Calculated properties

compound, symmetry, theory, result, measured
monoclinic Co4F15, "P2/m, #10", r²SCAN+U, computed band gap 0.3 eV, -
trigonal KFe2Cr2O7, "P312, #149", r²SCAN+U, formation enthalpy -2.0 eV atom⁻¹, -
tetragonal BaMgPb, "P4/nmm, #129", GGA-PBE, net spin moment 0.0 μB per atom, -
tetragonal ZnBeGe2N4, "I-42m, #121", r²SCAN, computed band gap 2.7 eV, -
hexagonal USiB, "P63/mmc, #194", r²SCAN, formation enthalpy -0.5 eV atom⁻¹, -
Na10Mn13P12, P-4m2, r²SCAN, calculated density 3.35 g/cm^3; decomposition energy ΔEd (compound minus competing phases) 6 meV/atom; atomisation energy per atom 3.35 eV atom⁻¹, -
LaNbO4, I41/amd, r²SCAN+rVV10, formation enthalpy -3.4 eV atom⁻¹, -
tetragonal Tl2CdHfSe4, "I-42m, #121", GGA-PBEsol, computed band gap 1.1 eV, -
rhombohedral Ag2S, "R-3m, #166", r²SCAN+D4, cell volume per atom 23 A^3/atom, Ag2S (P21/c): volume = 17.97 Å³/atom (diffraction)
cubic K2LiScBr6, "Fm-3m, #225", r²SCAN+rVV10, bulk modulus B0 24 GPa, -
rhombohedral K4BeAs2, "R-3m, #166", r²SCAN+rVV10, calculated density 2.22 g/cm^3; decomposition energy ΔEd (compound minus competing phases) -48 meV/atom; atomisation energy per atom 2.51 eV atom⁻¹, -
LuFe2O4, R-3m, r²SCAN, cell volume per atom 12 A^3/atom, volume = 12.34 Å³/atom (diffraction)
orthorhombic Pd5Pt4Pb, "Cmmm, #65", GGA-PBE, cell volume per atom 16 A^3/atom, -
Cs3AgSi5, Imm2, r²SCAN, net spin moment 0.0 μB per atom, -
RbGe3NbO9, P-6c2, r²SCAN, formation enthalpy -2.2 eV atom⁻¹, -
orthorhombic Ac2Ni2Sn, "Immm, #71", r²SCAN, formation enthalpy -0.4 eV atom⁻¹, -
monoclinic Gd3O4, "C2/m, #12", GGA-PBE, calculated density 7.93 g/cm^3; decomposition energy ΔEd (compound minus competing phases) 54 meV/atom; atomisation energy per atom 6.61 eV atom⁻¹, -
post-perovskite NaNiF3, -, spin-polarised G0W0@HSE06, separation between the conduction band edge and the lowest unoccupied d level in G₀W₀ starting from HSE06 0.71 eV, -
tetragonal Li3PaO4, "I4/mmm, #139", r²SCAN, ΔE for Li2O(s) release 0.35 eV per formula unit, -
K6TiTe4, P42/nmc, r²SCAN, calculated density 2.78 g/cm^3; decomposition energy ΔEd (compound minus competing phases) 103 meV/atom; atomisation energy per atom 2.77 eV atom⁻¹, -
GdAlO3 perovskite, "Pnma, #62", GGA-PBE, modulus of rigidity (G) 107.8 GPa; Young's modulus E 270 GPa, "shear modulus = 120 GPa (perovskite, isotropic aggregate)"
cubic BaBeO2, "Fd-3m, #227", HSE, computed min. direct gap 4.08 eV; calculated density 5.86 g/cm^3; decomposition energy ΔEd (compound minus competing phases) 322 meV/atom, -
rhombohedral La2Mg2Pd9Al6, "R-3m, #166", GGA-PBE, calculated density 7.20 g/cm^3; atomisation energy per atom 4.26 eV atom⁻¹; density of states at the Fermi level 0.44 per eV per atom, -
hexagonal TiCuGe, "P63/mmc, #194", r²SCAN, net spin moment 0.0 μB per atom, -